DFT results

Measurements on Mo0.25W0.75S2 (alloy, P63/mmc) find an optical gap of 1.9 eV (1 layer, reflectance contrast at room temperature). Within PBE+D3(BJ), W3MoS8 [P-6m2] (at 3 GPa) is found to have a calculated smallest direct gap of 1.561 eV. Within PBE+U, CoTlCrO4 [Imma] is found to have a lattice constant a of 6.195 Å, a lattice constant b of 6.237 Å and a lattice constant c of 9.005 Å.